1. ScTaO4 (scandium tantalate) in #14: DFT (r2SCAN) ρ 6.714 g/cc, average nearest-neighbor distance ⟨dNN⟩ 1.994 Å, unit-cell parameter a 5.719 Å, unit cell dimension b 4.784 Å, cell parameter along the c axis 5.688 Å, β (conventional cell) 112.9 degrees
2. CdMn2Te3 in P3m1: DFT (PBE) electronic DOS in a window of about ±0.4 eV centered on the Fermi energy 0.295 states/eV per atom, largest on-site spin moment 4.087 Bohr magnetons
3. β-tin Ge in I41/amd: GFN1-xTB (tight binding) volume per atom 19.2 A^3/atom; vs experiment: Ge (Fd-3m): volume 22.64 Å³/atom (298 K, diffraction)
4. SbAl3P3As in #25: DFT (PBEsol) electronic DOS in a window of about ±0.2 eV centered on the Fermi energy 0.249 states/eV per atom
5. NbMoS3Se, sheet, +1.5% uniaxial strain along a shortest lattice vector: r²SCAN+rVV10 electronic DOS in a window of about ±0.2 eV centered on the Fermi energy 0.402 states/eV per atom
6. SrAgSF in #129, -3.6% strain along the [001] axis, no transverse cell relaxation: DFT (PBEsol) (remark: doubtful) static dielectric constant 15.3
7. Zr2NbRu3Si3 in Amm2: DFT (PBEsol) electronic DOS in a window of about ±0.2 eV centered on the Fermi energy 0.602 states/eV per atom
8. WMoS3Se in #156, -1.6% (0001) biaxial strain: PBE+D3(BJ) strain component in the direction normal to (0001) 0.561 %
9. WSi3O8 in #12: PET-OMat-S (machine-learned potential) volume per atom 9.0 A^3/atom
10. orthorhombic magnesium silicon nitride, +2% (010) biaxial strain: DFT (r2SCAN) hole conductivity effective mass (directional harmonic mean) 1.462 m_0, total energy per atom referenced to zero strain 8.130 meV/atom, mean in-plane stress (negative in compression) 6.169 GPa
11. ZrTiO4 in P21212, -1.5% biaxial strain in the (010) plane, other dimensions held: rigid-ion Morse (force field) total energy per atom referenced to zero strain 9.367 meV/atom, mean in-plane stress (negative in compression) -8.958 GPa
12. SiGeO4 in #109, +1% axial strain in the [001] direction: DFT (PBEsol) calculated minimum direct band gap 2.905 eV
13. Al2Ga2P3As in #6, 2 GPa: DFT (PBE) hole conductivity effective mass (directional harmonic mean) 0.299 m_0
14. Fe7Co in C2/m, +3% uniaxial strain along [001], other dimensions held: MACE-MPA-0 (machine-learned potential) total energy per atom referenced to zero strain 12.20 meV/atom, σ_uniaxial (tensile > 0) 10.64 GPa
15. RbO in Fm-3m: DFT (r2SCAN) (remark: doubtful) formation energy from the elements -0.44 eV atom⁻¹; vs experiment: Rb2O2 (Immm): formation enthalpy -472 kJ/mol (298 K)
16. Ti2IrNiSi2 in #11, +0.75% axial strain in the [001] direction: DFT (PBE) total energy per atom referenced to zero strain 0.472 meV/atom, σ_uniaxial (tensile > 0) 1.732 GPa
17. HfTi3O8 in #6, +2% equibiaxial strain in (001), other strain components zero: GFN1-xTB (tight binding) (remark: doubtful: it relaxed to a cell whose proportions differ from the given one's by over 8%) hole conductivity effective mass (directional harmonic mean) 1.668 m_0, total energy per atom referenced to zero strain 6.930 meV/atom, mean in-plane stress (negative in compression) 3.338 GPa
18. rock-salt SrO in Fm-3m: PBE+D3 ν (Hill average) 0.234, longitudinal sound velocity vl (polycrystalline) 5.758 km/s, transverse wave speed cT in a polycrystalline solid 3.395 km/s, ΘD (elastic) 433.9 K; vs experiment: Poisson's ratio 0.21, longitudinal speed of sound 5.77 km/s (rock salt, polycrystal), transverse speed of sound 3.43 km/s (rock salt, polycrystal), Debye temperature 438.5 K (rock salt, 296 K, from elastic constants, Hill average of single-crystal elastic constants, ultrasonic pulse)
19. MnCl2 (manganese dichloride) in #12: hybrid DFT (HSE06) calculated VBM–CBM gap 4.95 eV
20. Sn2Si5C2Ge5 in #160: optB88-vdW (remark: doubtful: it includes the strain energy of another functional's geometry) formation energy from the elements 0.38 eV atom⁻¹
21. Co5PdNi4 in #156: EAM (force field) volume per atom 11.5 A^3/atom
22. La2Ag4PbGa in #166: PET-MAD-S 1.6 (machine-learned potential) single-crystal elastic constant C11 58.37 GPa, single-crystal elastic constant C12 73.85 GPa, single-crystal elastic constant C13 50.23 GPa, single-crystal elastic constant C33 94.12 GPa, single-crystal elastic constant C44 -5.64 GPa
23. BaCaNb2O6 in #123, +2.25% strain along the [100] axis, no transverse cell relaxation: optB88-vdW electronic DOS in a window of about ±0.2 eV centered on the Fermi energy 0.255 states/eV per atom
24. AlBNSb in P-6m2: PBE+D3(BJ) unit-cell parameter a 3.479 Å, cell parameter along the c axis 6.121 Å, ρ 4.493 g/cc, average nearest-neighbor distance ⟨dNN⟩ 2.008 Å
25. Au4PbSnP4 in Amm2: DFT (r2SCAN) volume per atom 20.9 A^3/atom
26. CrTiCN in #8, +0.75% (001) biaxial strain: DFT (LDA) electronic DOS in a window of about ±0.4 eV centered on the Fermi energy 0.503 states/eV per atom, largest on-site spin moment 1.317 Bohr magnetons
27. berlinite-type gallium orthophosphate, +2.4% (0001) biaxial strain: DFT (LDA) total energy per atom referenced to zero strain 2.261 meV/atom, mean in-plane stress (negative in compression) 1.574 GPa
28. TiTa in Pmmn: CHGNet 0.3.0 (machine-learned potential) volume per atom 17.8 A^3/atom
29. TiWCN in #143, 10 GPa: DFT (PBE) electronic DOS in a window of about ±0.4 eV centered on the Fermi energy 0.344 states/eV per atom
30. Cu2PbO2 in #15, -2.25% (001) biaxial strain: DFT (PBE) (remark: doubtful) hole conductivity effective mass (directional harmonic mean) 1.521 m_0
31. TiTaAl4 in Amm2: DFT (PBE) ρ 5.806 g/cc, average nearest-neighbor distance ⟨dNN⟩ 2.729 Å, unit-cell parameter a 4.002 Å, unit cell dimension b 3.930 Å, cell parameter along the c axis 12.25 Å, mean distance between the tantalum site and the 12 closest atoms 2.850 Å
32. CsLaCl4 in #166, 3 GPa: DFT (PBEsol) (remark: without LO-TO splitting) highest phonon wavenumber at q = 0 (without LO–TO splitting) 263 1/cm